First-principles data

- arsenic selenide (As₂Se₃) (C2/m): HSE calculated bandgap energy 1.03 eV [observed: As2Se3 (phase not stated): optical gap 1.78 eV (single crystal, 298 K, photon energy where absorption coefficient is 100 cm-1)]
- LaScO3 (I4/mcm): PW91 volume 13.4 Å³/atom [observed: LaScO3 (Pnma): volume 13.31 Å³/atom (diffraction)]
- GeSb2Se4, sheet: GGA-PBE (remark: doubtful) EA 5.62 eV
- MgIn₂GeO₆ (P6̄m2), at 2 GPa: LDA lattice parameter along the a axis 3.395 Å, unit-cell parameter c 11.40 Å, ρ_calc 6.166 g/cm³, avg. NN distance r_NN 1.933 Å, minimum first-shell distance around O 1.762 Å, longest O–X distance (X = first-shell neighbor) 2.060 Å
- SnGeSi2O8 (P3), +0.8% biaxial strain in the (0001) plane: rigid-ion Morse (force field) energy difference ΔE with respect to the unstrained lattice 0.884 meV per atom, half-trace of the in-plane stress tensor (compression negative) 0.847 GPa
- Ce3HfO8 (C2/m): r²SCAN heat of formation -3.68 eV atom⁻¹
- ordered Hf₀.₂₅Ti₀.₇₅O₂ (Pm), +2% biaxial strain in the (001) plane: SCAN calculated bandgap energy 3.15 eV
- 1T-SnSe2 (P-3m1), +1.5% uniaxial strain along [11-20]: PBE+D3(BJ) lowest zone-center optical phonon frequency (negative if imaginary) 123.7 1/cm
- ordered Hf₀.₅Ti₀.₅S₂, two-dimensional crystal: optB86b-vdW calculated bandgap energy 0.46 eV
- HfVSe4 (C2/m): PBE+D3(BJ) density of states within about 0.2 eV of the Fermi energy 0.485 states/eV per atom, spin polarization around the Fermi energy 71.17 %, largest local magnetic moment (spin contribution) 1.189 Bohr magnetons
- Cr2S2Se, sheet: GGA-PBE (remark: doubtful) total magnetic moment per atom 1.20 μB/atom
- Ti₄Si₃C (Fmmm): PET-MAD-S 1.6 (machine-learned potential) lowest zone-center optical phonon frequency (negative if imaginary) -247.5 1/cm